Measurements on BaF2 (Fm-3m) at ambient pressure find a smallest direct gap of 11.0 eV (far-UV reflectance). When cubic BaF2 (space group Fm-3m) (at 8 GPa) is calculated with GW (G0W0@LDA), the computed direct band gap is 10.60 eV. When calcite lutetium borate is calculated with DFT (PBE), the computed direct band gap is 5.445 eV. We ran HSE06@PBE on rosiaite (lead metaantimonate) (biaxially strained by +2% in the (0001) plane) and found that its computed direct band gap is 3.185 eV. We ran GW (G0W0@PBE) on cubic rubidium hexafluorosilicate (space group Fm-3m) and found that its computed direct band gap is 11.48 eV.